[r²SCAN+U] AsCoLiO4 (space group I-42d, #122): heat of formation = -1.69 eV/atom
[PBE] CeGa2 (space group Imma, #74): heat of formation = -0.55 eV/atom; vs measured: CeGa2 (P6/mmm): formation enthalpy -213.3 kJ/mol (high-temperature direct synthesis calorimetry)
[r²SCAN+rVV10] Cs2TiS4 (space group C2/c): heat of formation = -1.43 eV/atom
[HSE06] Al2SeS2 (space group C2/m): heat of formation = -1.08 eV/atom
[r2SCAN] O6RuSbSr (space group P312, #149): heat of formation = -1.85 eV/atom
[r²SCAN+U+rVV10] Br2Cr (space group Pnnm, #58): heat of formation = -0.95 eV/atom; vs measured: Br2Cr (monoclinic, C2/m): formation enthalpy -302.1 kJ/mol (298 K)
[r²SCAN+rVV10] BrCl (space group Cmcm, #63), nonmagnetic calculation: heat of formation = -0.13 eV/atom
[r2SCAN] HfAuAl (space group P3m1): heat of formation = -0.57 eV/atom
[r2SCAN] Mn5Co3As4 (space group Pm): heat of formation = -0.30 eV/atom
[r2SCAN] Ge3Sb3TiV2 (space group P4/nmm, #129): heat of formation = -0.26 eV/atom
[r²SCAN+rVV10] KNa2P2Rb3 (space group P-4m2, #115): heat of formation = -0.34 eV/atom
[r2SCAN] ZrTi3Be2B2 (space group Pmm2): heat of formation = -0.42 eV/atom
[r²SCAN+rVV10] ClI2Li3 (space group I-4m2, #119): heat of formation = -1.59 eV/atom
[PBE] LaRhS3 (space group Pnma): heat of formation = -1.26 eV/atom
[r2SCAN] B2Be3O6 (space group C2, #5): heat of formation = -2.73 eV/atom; vs measured: B2Be3O6 (phase not stated): formation enthalpy -3105 kJ/mol (298 K)
[r²SCAN+U] Ca2Fe2O5 (space group Pmc2_1, #26): heat of formation = -2.43 eV/atom; vs measured: Ca2Fe2O5 (Pnma): formation enthalpy -511.3 kcal/mol (298 K)
[r2SCAN] BeMg2O6Te (space group Pnma, #62): heat of formation = -2.30 eV/atom
[HSE06] Ba2O6PoTi (space group R3, #146): heat of formation = -2.46 eV/atom
[r2SCAN] BeCl4Li2 (space group Fd-3m, #227): heat of formation = -1.86 eV/atom; vs measured: BeCl4Li2 (phase not stated): formation enthalpy -1320 kJ/mol (298 K)
[r2SCAN] Li3NbO4 (space group P2/c, #13): heat of formation = -2.62 eV/atom
[r2SCAN] UWO6 (space group R-3): heat of formation = -2.72 eV/atom
[HSE06] N2O4Sr (space group Cm, #8): heat of formation = -1.01 eV/atom; vs measured: N2O4Sr (phase not stated): formation enthalpy -1.129 eV/atom (298 K)
[r²SCAN+rVV10] Mg2PoTe (space group Pbam): heat of formation = -0.86 eV/atom
[r2SCAN] Cs3Cu3Se4 (space group Immm, #71), nonmagnetic calculation: heat of formation = -0.74 eV/atom